Crystal  Space group  Case  experimental value  Theory  Mean atomic volume [Å³ per atom]
Sr3Ge2As4  #14  (001)-plane biaxial strain: -2%  unstrained Sr3Ge2As4 (P21/c): volume 27.21 Å³/atom (diffraction)  PET-MAD-S 1.6 (machine-learned potential)  26.9